Simulation summary

We ran DFT-HSE06 on Sn substituting for Al (6-fold site) in La3NiAl5 (P-62m) (20% Sn) and found that its N(E) within ~0.4 eV of EF is 0.418 states/eV per atom.
When a (110)-oriented AuCa2Sr surface (P4mm) (8.0 Å film) is calculated with HSE12s+SOC (remark: doubtful: it includes the strain energy of another functional's geometry), the surface energy per unit area is 0.46 J/m2.
When TiWO4 (Pmc21) is calculated with OFR2, the theoretical energy gap is 0.00 eV.
When Ta3NaK2O9 (P-3m1) is calculated with r²SCAN+D3(BJ)-ATM, the theoretical maximum gap around the Fermi energy is 2.691 eV and the theoretical occupied-unoccupied gap is 2.691 eV.
When neutral Hf_Ta in TaZrHfSi6 (P2) (36-atom cell) is calculated with r²SCAN+SOC, the N(E) within ~0.4 eV of EF is 0.284 states/eV per atom.
When TaNb2Mo3 (Cmmm) is calculated with r²SCAN+rVV10, the N(E) within ~0.4 eV of EF is 0.732 states/eV per atom.
When Si4AsN3O2 (P1) is calculated with SevenNet-0 (machine-learned potential), the bulk modulus B is 82 GPa.
We ran DFT-HSE06 on Cd_Au in Rb4Au2SbBi (Amm2) (1 in 8) (remark: doubtful) and found that its net magnetic moment of the simulation cell (spin only) is 0.250 μB and its highest spin magnetic moment among all atomic sites is 0.027 μB.
We ran DFT-PBEsol on Cr3Ti2TaP3 (Amm2) and found that its polycrystalline longitudinal elastic wave velocity vl is 7.495 km s⁻¹, its aggregate shear-wave velocity VS is 4.360 km s⁻¹ and its θD from elastic constants is 619.2 K.
When neutral Vac_S (site 2 of 3) in YSrBS4 (P21/m) (28-atom cell, from the pure elements) is calculated with PET-OMat-S+D3(BJ) (machine-learned potential), the ΔEf is 3.97 eV.
We ran DFT-HSE06 on a (001)-oriented Au3Pd2Ca2 surface (C2/m) (19.2 Å film) and found that its theoretical energy gap is 0.00 eV.
We ran DFT-HSE06 on a (001)-oriented MnCO3 surface (P2/c) (11.6 Å film) (remark: not the ground state) and found that its electron affinity (EA) is 2.16 eV.
When a (11-20)-oriented Ag2AuPt surface (R-3m) (7.0 Å film) is calculated with DFT-r2SCAN (remark: doubtful), the N(E) within ~0.2 eV of EF is 0.343 states/eV per atom.
When Ga_Si in Cu2MgSiS4 (I-42m) (1 in 4) is calculated with DFT-PBEsol, the theoretical maximum gap around the Fermi energy is 1.619 eV and the theoretical occupied-unoccupied gap is 0.000 eV. In experiments on undoped Cu2MgSiS4 (Pmn21), the optical gap is 3.2 eV (at an unstated temperature, by diffuse reflectance).
We ran DFT-HSE06 on the (110) surface of NbMnIrAl (F-43m) (10.7 Å film) (remark: doubtful) and found that its theoretical energy gap is 0.36 eV.
When S substituting for Se (site 1 of 2) in CdSe (Pmmn) (1 in 12) is calculated with GW (G₀W₀@HSE06), the theoretical maximum gap around the Fermi energy is 1.756 eV and the theoretical occupied-unoccupied gap is 1.756 eV. Experimentally, undoped CdSe (P63mc) has a band gap of 1.7 eV (300 K).